Simulation summary

1. MgMo<sub>2</sub>O<sub>4</sub> (No. 227), external pressure of 3 GPa: HSE06 (remark: without LO-TO splitting) highest phonon wavenumber at q = 0 (without LO–TO splitting) 781 cm⁻¹
2. MgPb<sub>5</sub>SSe<sub>5</sub> (No. 10): PBEsol computed bandgap 0.18 eV
3. In<sub>4</sub>Ga<sub>3</sub>P<sub>3</sub>As<sub>4</sub> (No. 160), +1.5% [0001] uniaxial strain: PBEsol volume per atom 24.8 Å3/atom
4. ordered Cd<sub>0.8</sub>Hg<sub>0.2</sub>Se<sub>0.2</sub>Te<sub>0.8</sub> (No. 82), ε = +2.4% along [110], all other strain components zero: HSE06 computed lowest direct band-gap energy E<sub>dir</sub> 1.031 eV, energy difference ΔE with respect to the unstrained lattice 3.676 meV/atom, uniaxial stress (+ tensile, − compressive) 1.426 GPa
5. SrLi<sub>2</sub>SiTe<sub>4</sub> (No. 23): PBEsol compression modulus 29 GPa
6. AgAlSnS4 (I-4): MACE-MPA-0 (machine-learned potential) lowest ω<sub>opt</sub>(Γ) (< 0 if imaginary) 55.19 cm⁻¹
7. LuTaS<sub>4</sub> (No. 13): PBEsol (remark: without LO-TO splitting) highest phonon wavenumber at q = 0 (without LO–TO splitting) 431 cm⁻¹
8. ordered Zn<sub>0.5</sub>Mg<sub>0.5</sub>Se<sub>0.25</sub>Te<sub>0.75</sub> (No. 160), -2% [11-20] uniaxial strain: r²SCAN computed bandgap 2.01 eV
9. ordered Mg<sub>0.25</sub>Cd<sub>0.5</sub>Hg<sub>0.25</sub>Te (No. 111), external pressure of 4 GPa: HSE06 computed bandgap 1.69 eV
10. KZrO<sub>3</sub> (No. 12): rev-vdW-DF2 computed lowest direct band-gap energy E<sub>dir</sub> 3.451 eV
11. MgSn<sub>2</sub>O<sub>5</sub> (No. 63): PBEsol total (electronic + ionic) dielectric constant 9.9
12. Si<sub>7</sub>C (No. 38): HSE06 lowest ω<sub>opt</sub>(Γ) (< 0 if imaginary) 97.66 cm⁻¹
13. Cs<sub>2</sub>Rb<sub>2</sub>OI<sub>2</sub> (No. 139): r²SCAN mass density 3.852 g cm⁻³, nearest-neighbor distance averaged over all atoms 3.091 Å, cell length a 5.679 Å, unit cell dimension c 18.89 Å, I–neighbour distance averaged over the 9 closest atoms 3.945 Å
14. BCl (No. 137), external pressure of 1.5 GPa: PET-OMat-S+D3(BJ) (machine-learned potential) volume per atom 19.2 Å3/atom [observed: BCl (P42/nmc) at ambient pressure: volume 22.29 Å³/atom (diffraction)]
15. SrO2 (Immm), +1% uniaxial strain along [100]: r²SCAN lowest ω<sub>opt</sub>(Γ) (< 0 if imaginary) 182.6 cm⁻¹
16. ordered MgAs<sub>0.5</sub>P<sub>1.5</sub> (No. 5): r²SCAN electron band mass 0.20 mₑ
17. CaCdBr<sub>2</sub> (No. 166): r²SCAN mass density 3.084 g cm⁻³, nearest-neighbor distance averaged over all atoms 3.158 Å, cell length a 4.183 Å, avg. NN distance at the Cd site (8 neighbors) 4.127 Å
18. ordered Hf<sub>0.5</sub>Ti<sub>0.5</sub>GeO<sub>4</sub> (No. 82): PBEsol computed bandgap 2.70 eV
19. monoclinic Cd3PbTeSSe2 (No. 8): r²SCAN Cd–neighbour distance averaged over the 4 closest atoms 2.691 Å
20. Cu<sub>2</sub>ZnGeTe<sub>3</sub>S (No. 8), +3.6% [010] uniaxial strain: HSE06 computed lowest direct band-gap energy E<sub>dir</sub> 0.548 eV
21. LiRuF<sub>6</sub> (No. 149): LDA ΔE<sub>f</sub> -2.26 eV/atom
22. Ge<sub>2</sub>BiSbTe<sub>5</sub> (No. 8): PBEsol ΔE<sub>f</sub> -0.08 eV/atom
23. ordered Cs<sub>0.5</sub>Rb<sub>0.5</sub>Te (No. 26), (001)-plane biaxial strain: -1%: r²SCAN lowest ω<sub>opt</sub>(Γ) (< 0 if imaginary) 26.26 cm⁻¹
24. ordered Rb<sub>0.5</sub>Cs<sub>0.5</sub>YSe<sub>2</sub> (No. 187): PET-OMAD-S (machine-learned potential) compression modulus 37 GPa